{"formula": "(11-20)-oriented lonsdaleite Ge surface", "case": "H-terminated 4.0 Å slab", "xc": "PET-OMAD-S (machine-learned potential)", "surface energy relative to the bulk and H2 molecules [J/m²]": 0.316}
{"formula": "1T-PtSe2", "sg": "P-3m1", "case": "sheet, 1 layer", "xc": "optB88-vdW", "ionization energy [eV]": 5.89}
{"formula": "(11-20)-oriented In2GaAlO6 surface", "sg": "R-3", "case": "5.3 Å thick film", "xc": "DFT-PBEsol", "calculated smallest direct gap [eV]": 1.569}
{"formula": "rock-salt GaAs", "sg": "Fm-3m", "xc": "DFT-PBE", "bulk modulus [GPa]": 74, "lab value": "GaAs (cubic, F-43m): bulk modulus 75 GPa"}
{"formula": "SnSi3C4", "sg": "P-43m", "case": "point defect Ga_Sn, 1 in every 8 substituted", "xc": "PBE+D3(BJ)", "remark": "doubtful", "net spin moment of the cell [μB]": 0.998}
{"formula": "(010)-oriented Zn2Al3 surface", "sg": "Immm", "case": "21.3 Å thick film", "xc": "DFT-PBEsol", "mean distance to the nearest neighbour [Å]": 2.763, "distance between the film's outermost nuclei [Å]": 19.64, "shortest distance between two atoms [Å]": 2.734}
{"formula": "HfSnS4", "sg": "Pc", "xc": "DFT-PBEsol", "bulk modulus [GPa]": 87}
{"formula": "ZnCdC2O6", "sg": "R-3", "xc": "RPBE", "energy of mixing from CdCO3 and ZnCO3 in the R-3c structure [meV/atom]": 0.528}
{"formula": "Pb3ZrTiSnO9", "sg": "Pm", "xc": "DFT-PBEsol", "energy of formation [eV/atom]": -2.14}
{"formula": "Hf2Ta3C5", "sg": "I4/mmm", "xc": "DFT-PBE", "lowest optical phonon at the zone centre (negative if imaginary) [cm⁻¹]": 93.31}
{"formula": "Pb4CdTe5", "sg": "I4/m", "case": "(110) surface, 21.2 Å film", "xc": "PET-OMAD-S (machine-learned potential)", "surface energy [J/m2]": 0.30}
{"formula": "(010)-oriented PdSe2 surface", "sg": "Pa-3", "case": "12.5 Å thick film", "xc": "DFT-PBE", "remark": "doubtful: it includes the strain energy of another functional's geometry", "surface energy [J/m2]": 0.01}
{"formula": "Y2BiO2", "sg": "I4/mmm", "case": "under -0.75% of biaxial strain in the (001) plane (on the ordered crystal's own axes)", "xc": "DFT-PBEsol", "lattice constant a [Å]": 3.808, "lattice constant c [Å]": 13.41, "lab value": "unstrained Y2BiO2 (I4/mmm): a = 3.873 Å (powder)"}
{"formula": "Be2Mn", "sg": "P63/mmc", "case": "(10-10) surface, 7.1 Å film", "xc": "DFT-PBEsol", "remark": "doubtful", "density of states within about 0.2 eV of the Fermi level [states/eV per atom]": 0.786}
{"formula": "Sn4S6TeSe", "sg": "Cm", "xc": "DFT-PBE", "volume [Å³/atom]": 26.1}
{"formula": "BaSe2", "sg": "C2/c", "case": "(010) surface, 9.6 Å film", "xc": "DFT-PBE", "electron affinity [eV]": 3.22}